First-principles data

| Compound | Symmetry | System | Theory | Remark | Result | lab value |
|---|---|---|---|---|---|---|
| Ti6ZnSi | P-6m2 | - | r2SCAN | - | heat of formation -0.32 eV/atom | - |
| beta-CuRbC₂ | - | - | HSE06 | - | heat of formation 0.24 eV/atom | - |
| La₃P₂Se | #12 | - | PBEsol | - | atomic volume 26.9 A^3/atom | - |
| Ge₂CN₄ | #41 | on the lattice of Si2CN4 | PBEsol | - | total (electronic + ionic) dielectric constant 8.2 | - |
| InAuCo₂ | #123 | - | r2SCAN+SOC | - | net magnetic moment μ 0.75 μB/atom | - |
| MgInAlSe4 | I-4 | +1.5% biaxial strain in the (110) plane | PET-MAD-S 1.6 (machine-learned potential) | - | atomic volume 28.0 A^3/atom | - |
| Au₂Nb | #139 | - | PBEsol | - | atomic volume 17.0 A^3/atom | Au2Nb (P6/mmm): volume 16.89 Å³/atom (diffraction) |
| ZnAg₂SiS₄ | #31 | -2% biaxial strain in the (001) plane | r2SCAN | - | theoretical smallest direct gap 1.879 eV | unstrained ZnAg2SiS4 (monoclinic, Pc): band gap 3.28 eV (direct) |
| VCaO₃ | #167 | - | MS-PBEl | - | density of states N(E) averaged over approximately EF ± 0.2 eV 0.349 states/eV per atom | - |
| Al₄CuIr₂ | #166 | - | r2SCAN | - | atomic volume 14.6 A^3/atom | - |
| Al₄Co₅Si | #123 | - | SevenNet-0 (machine-learned potential) | - | lowest optical phonon frequency at Γ (imaginary shown as negative) 90.20 1/cm | - |
| CuKTe | #63 | - | HSE03 | doubtful: it relaxed to a cell whose proportions differ from the given one's by over 8% | atomic volume 43.9 A^3/atom | CuKTe (P63/mmc): volume 28.57 Å³/atom (diffraction) |